Calculated properties

When NaCl-type barium telluride is calculated with PET-OMat-S (machine-learned potential), the volume per atom is 44.6 A^3/atom. As measured, BaTe (Fm-3m) has a volume of 42.62 Å³/atom (diffraction). We ran DFT (PBEsol) on AlCd₂In₃O₈ (R-3m, #166) (remark: without LO-TO splitting) and found that its highest phonon wavenumber at q = 0 (without LO–TO splitting) is 612 cm⁻¹. When RbMoTeO6 (P312) is calculated with OFR2, the E_f is -1.62 eV/atom. When AuLiCuPSe4 (I-4) (+1% uniaxial strain along [001]) is calculated with PET-MAD-S 1.6 (machine-learned potential), the strain energy Es is 0.225 meV/atom and the σ (uniaxial, tension positive) is 0.327 GPa. We ran HSE06 hybrid DFT on SbSc₂Sn (R-3m, #166) and found that its elastic constant C13 is 57.22 GPa, its elastic constant C33 is 107.8 GPa, its elastic constant C44 is 50.61 GPa, its ν_VRH is 0.341, its longitudinal wave speed cL in a polycrystal is 4.266 km s⁻¹ and its transverse sound velocity vt of the polycrystalline aggregate is 2.097 km s⁻¹. We ran r2SCAN meta-GGA on Ge₂N₈Si₃Sn (Pm, #6) and found that its electron effective mass m* is 0.36 mₑ. When BaEuIr2Ge6 (Amm2) is calculated with r2SCAN meta-GGA, the calculated Eg is 0.00 eV. When CdO₄PbZn (Imma, #74) is calculated with r2SCAN meta-GGA (remark: doubtful: the gap is so narrow that the bands may be inverted), the electron effective mass m* is 0.18 mₑ. We ran r2SCAN meta-GGA on AlAsGaSb (Pmm2, #25) (-2.4% (001) biaxial strain, out-of-plane dimension fixed) and found that its average nearest-neighbor distance ⟨dNN⟩ is 2.488 angstrom, its shortest Sb nearest-neighbour distance is 2.581 angstrom and its distance from antimony to the furthest atom in its first coordination sphere is 2.599 angstrom. We ran r2SCAN meta-GGA on BHfRh₂Ru (P4/mmm, #123) and found that its E_f is -0.71 eV/atom. When Al₅BiP₃Sb (R3m, #160) is calculated with r2SCAN meta-GGA (remark: without LO-TO splitting), the highest phonon wavenumber at q = 0 (without LO–TO splitting) is 443 cm⁻¹. When carbon (C) (R-3m, #166) (applied [1-100]–[0001] shear of +3.6%) is calculated with GFN1-xTB (tight binding), the strain energy Es is -0.058 meV/atom and the σ_shear is -0.029 GPa. When CdCsCuS₂ (Cmme, #67) is calculated with LDA+U, the volume per atom is 24.5 A^3/atom. When AuBaGaSr (R3m, #160) is calculated with r2SCAN meta-GGA, the resistivity–mean free path product in the basal plane is 38.06 10⁻¹⁶ Ω m². When Co₂LaSiSn (I4mm, #107) (at the lattice parameters of LaCo₂SiGe) is calculated with HSE06 hybrid DFT (remark: without LO-TO splitting), the highest phonon wavenumber at q = 0 (without LO–TO splitting) is 429 cm⁻¹. When Cs₂F₆PbZn (Fm-3m, #225) is calculated with DFT (PBEsol), the elastic constant C44 is 19.44 GPa, the ν_VRH is 0.325, the longitudinal wave speed cL in a polycrystal is 3.887 km s⁻¹, the transverse sound velocity vt of the polycrystalline aggregate is 1.980 km s⁻¹ and the Debye temperature (elastic) is 252.1 K.